Simulation summary

At the r²SCAN level, the (110) face of Al2 Ni1 (space group Fm-3m) (ISPIN = 1) shows a work function φ of 4.57 eV. At the r²SCAN, of the electrons alone, at long wavelengths level, chalcopyrite AgGaTe2 shows a birefringence of 0.025 and a refr. index of 3.150. Experiment gives it a size of the birefringence of 0.017 (at 15000 nm) and a refractive index of 3.3 (chalcopyrite). According to r²SCANh, Gd2Zr2O7 pyrochlore has a net magnetic moment μ of 0.00 μB/atom. At the r²SCAN, from the Fermi surface level, In6 La1 Y1 (space group P4/mmm) shows a directionally averaged Drude plasma energy of 5.78 eV. According to r²SCAN, Cu1 Ni1 Zr4 (space group I422) has a ΔEf of -0.20 eV atom⁻¹. At the r²SCAN level, La2 P1 Si1 (space group Cmcm) shows a ΔEf of -1.30 eV atom⁻¹. At the r²SCAN level, B2 Nb2 Re1 (space group P4/mbm) shows an incompressibility of 301 GPa. At the r²SCAN level, the (011) face of Hf1 In2 O5 (space group Pnma) shows a surface energy of 1.02 J m-2.